Simulation summary

| Crystal | Space group | System | Method | Remark | Volume per atom [Å^3/atom] | lab value |
|---|---|---|---|---|---|---|
| CsMgAs | P4/nmm, no. 129 | - | rSCAN | - | 31.2 | - |
| RbKTl2BrCl3 | Pm, no. 6 | - | LDA | - | 31.1 | - |
| Hf2NbPt | Fm-3m, no. 225 | - | r2SCAN+D3(BJ) | - | 18.0 | - |
| magnesium sulfide (MgS) | P42/mnm, no. 136 | - | optB88-vdW | - | 23.7 | MgS (Fm-3m): volume 17.61 Å³/atom (diffraction) |
| Cd5Se4Te | I4/m, no. 87 | - | SevenNet-l3i5 (machine-learned potential) | - | 24.8 | - |
| AuO | P42/mmc | - | BEEF-vdW | - | 16.0 | - |
| CaPd2Sn | R-3m, no. 166 | +3% uniaxial strain parallel to [1-100] | PET-OMat-S (machine-learned potential) | - | 21.7 | - |
| KNi2Se2 | I4/mmm, no. 139 | at 4 GPa | SevenNet-l3i5 (machine-learned potential) | doubtful: it relaxed to a cell whose proportions differ from the given one's by over 8% | 18.1 | KNi2Se2 (I4/mmm) at ambient pressure: volume 20.49 Å³/atom (diffraction) |
| Pd3HfSe5 | R3, no. 146 | - | SOGGA | - | 18.6 | - |
| CrIn4 | Im-3m, no. 229 | - | LDA | - | 22.5 | - |
| Al4P3As | P-4m2, no. 115 | - | HSE06 | - | 21.0 | - |
| KZnSO4F | C2/c, no. 15 | - | BEEF-vdW | - | 14.2 | - |
| SrCo2As2 | I4/mmm, no. 139 | - | BEEF-vdW | - | 18.6 | - |
| GaAl6BN8 | F-43m | at 4.5 GPa | PBEsol | - | 9.8 | - |
| LaIrGe3 | I4mm, no. 107 | - | LDA | - | 19.2 | - |
| Ag3InAl2Se6 | I-4, no. 82 | - | MACE-MPA-0 (machine-learned potential) | - | 26.6 | - |